Computed values

compound & space group & system & theory & result & lab value \\
\hline
nickel boride (NiB) & Pm-3m, #221 & - & DFT (PBEsol) & volume 7.7 Å³/atom & NiB (Cmcm): volume 8.02 Å³/atom (diffraction) \\
scandium indium aluminum nitride (ScInAl4N6) & Cm, #8 & - & DFT (PBE) & lattice constant a 5.661 Å; lattice constant b 9.847 Å; lattice constant c 5.153 Å; density 4.067 g/cm³; mean distance to the nearest neighbour 1.943 Å; β of the conventional cell 90.12 ° & - \\
hafnium titanium oxide (HfTi2O6) & P-3m1, #164 & on the lattice of HfZr2O6 & DFT-LDA & electron effective mass 1.62 m_e & - \\
copper beryllium arsenide (CuBeAs) & P6_3/mmc, #194 & - & revPBE & volume 14.8 Å³/atom & - \\